Calculated properties

Q: What does PET-OMat-S (machine-learned potential) give for Al6Ti3Hf3C10 (P-3m1)?
A: The Hill-averaged shear modulus G_H is 144.9 GPa, the Hill-averaged Young's modulus is 348.8 GPa, the C11 is 403.8 GPa, the C12 is 125.5 GPa, the C13 is 92.85 GPa and the C33 is 344.9 GPa.

Task: estimate the MACE-MPA-0 (machine-learned potential) result for GaIn2ScO6 (R3).
Answer: Hill-averaged shear modulus G_H 67.24 GPa, Hill-averaged Young's modulus 176.8 GPa, C11 272.6 GPa, C12 133.3 GPa, C13 101.9 GPa and C33 226.0 GPa

Q: What does PET-OMat-S (machine-learned potential) give for BiFeNb (F-43m) (on the lattice of NbFeSb)?
A: The Hill-averaged shear modulus G_H is 76.35 GPa, the Hill-averaged Young's modulus is 203.2 GPa, the C11 is 362.3 GPa, the C12 is 118.7 GPa, the C44 is 55.35 GPa and the ν (Hill average) is 0.331.

Task: estimate the LDA result for Al2NP (P-4m2) (on the lattice of Ga2NP).
Answer: Hill-averaged shear modulus G_H 67.47 GPa, Hill-averaged Young's modulus 167.4 GPa, C11 216.5 GPa, C12 42.97 GPa and C13 78.99 GPa

Task: estimate the SevenNet-l3i5 (machine-learned potential) result for Ta2V2TiC5 (I4/mmm).
Answer: Hill-averaged shear modulus G_H 165.2 GPa, Hill-averaged Young's modulus 420.7 GPa, C11 532.7 GPa, C12 262.0 GPa, C13 128.6 GPa and C33 679.9 GPa

Task: estimate the PET-OMat-S (machine-learned potential) result for NbInCS (R3m).
Answer: Hill-averaged shear modulus G_H 44.98 GPa, Hill-averaged Young's modulus 107.3 GPa, C11 177.4 GPa, C12 42.82 GPa, C13 15.16 GPa and C33 76.35 GPa

Q: What does PBEsol give for Li2KAsO4 (I-42m)?
A: The Hill-averaged shear modulus G_H is 32.58 GPa, the Hill-averaged Young's modulus is 82.09 GPa, the C11 is 112.8 GPa, the C12 is 48.03 GPa and the C13 is 34.44 GPa.

Task: estimate the PET-OMAD-S (machine-learned potential) result for SnCsClI2 (Pmmm).
Answer: Hill-averaged shear modulus G_H 6.21 GPa, Hill-averaged Young's modulus 16.64 GPa, ν (Hill average) 0.341, longitudinal wave speed c_L in a polycrystal 2.407 km s⁻¹, transverse elastic wave velocity in the polycrystal 1.183 km s⁻¹ and Debye temperature derived from elastic moduli 115.2 K

Task: estimate the PET-OMat-S (machine-learned potential) result for Pt8Ni5Fe3 (Amm2).
Answer: Hill-averaged shear modulus G_H 103.9 GPa and Hill-averaged Young's modulus 264.7 GPa

Task: estimate the PET-MAD-S 1.6+D3(BJ) (machine-learned potential) result for magnesium iodide (MgI2) (R-3m).
Answer: Hill-averaged shear modulus G_H 11.39 GPa, Hill-averaged Young's modulus 28.23 GPa, C11 50.67 GPa, C12 12.63 GPa, C13 5.17 GPa and C33 25.97 GPa

Q: What does PET-OMat-S (machine-learned potential) give for Co6NbW (P-6m2)?
A: The Hill-averaged shear modulus G_H is 124.3 GPa, the Hill-averaged Young's modulus is 317.5 GPa, the C11 is 419.2 GPa, the C12 is 169.4 GPa, the C13 is 130.0 GPa and the C33 is 445.4 GPa.

Task: estimate the PBEsol result for tetragonal zirconia.
Answer: Hill-averaged shear modulus G_H 76.92 GPa, Hill-averaged Young's modulus 203.4 GPa, C11 372.6 GPa, C12 223.3 GPa and C13 65.42 GPa
As measured, ZrO2 (P42/nmc) has a Young's modulus of 200 GPa (TZP ceramic). As measured, ZrO2 (baddeleyite, P21/c) has a shear modulus of 97 GPa.

Q: What does MACE-MPA-0 (machine-learned potential) give for PdPt3Ge2Si2 (Pm)?
A: The Hill-averaged shear modulus G_H is 53.54 GPa and the Hill-averaged Young's modulus is 144.3 GPa.

Q: What does PET-OMat-S (machine-learned potential) give for BiAsCr2O6 (R3)?
A: The Hill-averaged shear modulus G_H is 54.42 GPa, the Hill-averaged Young's modulus is 141.6 GPa, the C11 is 224.2 GPa, the C12 is 120.1 GPa, the C13 is 80.02 GPa and the C33 is 126.2 GPa.

Task: estimate the MACE-MPA-0 (machine-learned potential) result for MgMnOS (Cm).
Answer: Hill-averaged shear modulus G_H 20.75 GPa, Hill-averaged Young's modulus 57.69 GPa, highest Γ-point phonon frequency of the simulation cell 495.4 cm⁻¹, ν (Hill average) 0.390, longitudinal wave speed c_L in a polycrystal 6.009 km s⁻¹ and transverse elastic wave velocity in the polycrystal 2.549 km s⁻¹

Task: estimate the MACE-MPA-0 (machine-learned potential) result for WMoN2 (P-3m1).
Answer: Hill-averaged shear modulus G_H 221.3 GPa, Hill-averaged Young's modulus 570.6 GPa, C11 727.0 GPa, C12 348.9 GPa, C13 242.9 GPa and C33 938.2 GPa

Task: estimate the PET-OMat-S (machine-learned potential) result for CrTiC2 (R-3m).
Answer: Hill-averaged shear modulus G_H 164.8 GPa, Hill-averaged Young's modulus 399.1 GPa, C11 436.5 GPa, C12 116.4 GPa, C13 132.6 GPa and C33 438.0 GPa

Task: estimate the r2SCAN result for WZ indium phosphide.
Answer: Hill-averaged shear modulus G_H 34.44 GPa, Hill-averaged Young's modulus 88.48 GPa, C11 118.3 GPa, C12 49.38 GPa and C13 36.07 GPa
Experimentally, InP (F-43m) has a shear modulus of 34.3 GPa (isotropic average of measured elastic constants). Experimentally, InP (zincblende, F-43m) has a Young's modulus of 93.8 GPa (isotropic polycrystal average).

Task: estimate the PBE result for ScYN2 (P4/mmm).
Answer: Hill-averaged shear modulus G_H 132.8 GPa, Hill-averaged Young's modulus 317.4 GPa, C11 352.0 GPa, C12 77.86 GPa, C13 89.63 GPa and C33 345.3 GPa

Q: What does PET-OMAD-S (machine-learned potential) give for HfMgSb2 (R-3m)?
A: The Hill-averaged shear modulus G_H is 20.64 GPa, the Hill-averaged Young's modulus is 55.86 GPa, the C11 is 93.45 GPa, the C12 is 37.44 GPa, the C13 is 56.72 GPa and the C33 is 81.36 GPa.

Task: estimate the PET-OMAD-S (machine-learned potential) result for Zn2Cd3Pt3 (Pmm2).
Answer: Hill-averaged shear modulus G_H 40.40 GPa and Hill-averaged Young's modulus 111.2 GPa

Task: estimate the PET-OMat-S (machine-learned potential) result for PtSe (P42/mmc).
Answer: Hill-averaged shear modulus G_H 26.46 GPa, Hill-averaged Young's modulus 73.15 GPa, C11 142.3 GPa, C12 48.53 GPa, C13 99.58 GPa and C33 227.9 GPa

Task: estimate the Stillinger-Weber (force field) result for Zn6S5Te (P3m1).
Answer: Hill-averaged shear modulus G_H 33.70 GPa, Hill-averaged Young's modulus 91.29 GPa, C11 178.9 GPa, C12 92.46 GPa, C13 72.06 GPa and C33 129.6 GPa

Q: What does PET-OMat-S (machine-learned potential) give for WZrGe2Si2 (Amm2)?
A: The Hill-averaged shear modulus G_H is 94.28 GPa, the Hill-averaged Young's modulus is 229.8 GPa, the ν (Hill average) is 0.219, the longitudinal wave speed c_L in a polycrystal is 5.621 km s⁻¹, the transverse elastic wave velocity in the polycrystal is 3.373 km s⁻¹ and the Debye temperature derived from elastic moduli is 441.6 K.

Task: estimate the SevenNet-l3i5 (machine-learned potential) result for Ti2ZnMgO6 (C2/c).
Answer: Hill-averaged shear modulus G_H 27.44 GPa, Hill-averaged Young's modulus 70.45 GPa, ν (Hill average) 0.284, longitudinal wave speed c_L in a polycrystal 5.065 km s⁻¹, transverse elastic wave velocity in the polycrystal 2.783 km s⁻¹ and Debye temperature derived from elastic moduli 390.9 K

Q: What does SevenNet-l3i5 (machine-learned potential) give for In3Te2S (P-3m1)?
A: The Hill-averaged shear modulus G_H is 15.92 GPa, the Hill-averaged Young's modulus is 42.56 GPa, the C11 is 63.74 GPa, the C12 is 33.34 GPa, the C13 is 34.60 GPa and the C33 is 58.36 GPa.

Task: estimate the SevenNet-0 (machine-learned potential) result for Ni3IrGeSi3 (Pm).
Answer: Hill-averaged shear modulus G_H 36.21 GPa, Hill-averaged Young's modulus 101.2 GPa, ν (Hill average) 0.398, longitudinal wave speed c_L in a polycrystal 5.081 km s⁻¹, transverse elastic wave velocity in the polycrystal 2.090 km s⁻¹ and Debye temperature derived from elastic moduli 298.3 K

Task: estimate the SevenNet-0 (machine-learned potential) result for Na2As2SnS6 (P-3).
Answer: Hill-averaged shear modulus G_H 8.17 GPa, Hill-averaged Young's modulus 21.71 GPa, C11 54.33 GPa, C12 27.96 GPa, C13 6.53 GPa and C33 24.39 GPa

Task: estimate the GFN1-xTB (tight binding) result for ordered Si0.5Ge0.5 (P3m1).
Answer: Hill-averaged shear modulus G_H 39.88 GPa, Hill-averaged Young's modulus 102.2 GPa, C11 136.9 GPa, C12 52.80 GPa and C13 44.18 GPa

Task: estimate the PBEsol result for TiPbSr2O6 (P4/mmm).
Answer: Hill-averaged shear modulus G_H 82.51 GPa, Hill-averaged Young's modulus 209.3 GPa, C11 287.9 GPa, C12 84.23 GPa and C13 80.93 GPa

Task: estimate the PBE+D3(BJ) result for ordered AlSe0.5S0.5 (P-3m1).
Answer: Hill-averaged shear modulus G_H 19.58 GPa, Hill-averaged Young's modulus 48.94 GPa, C11 101.4 GPa, C12 26.95 GPa and C13 9.76 GPa

Task: estimate the SevenNet-l3i5 (machine-learned potential) result for VHfBa2O6 (P4/mmm).
Answer: Hill-averaged shear modulus G_H 85.76 GPa, Hill-averaged Young's modulus 216.6 GPa, C11 250.3 GPa, C12 102.6 GPa, C13 91.74 GPa and C33 298.1 GPa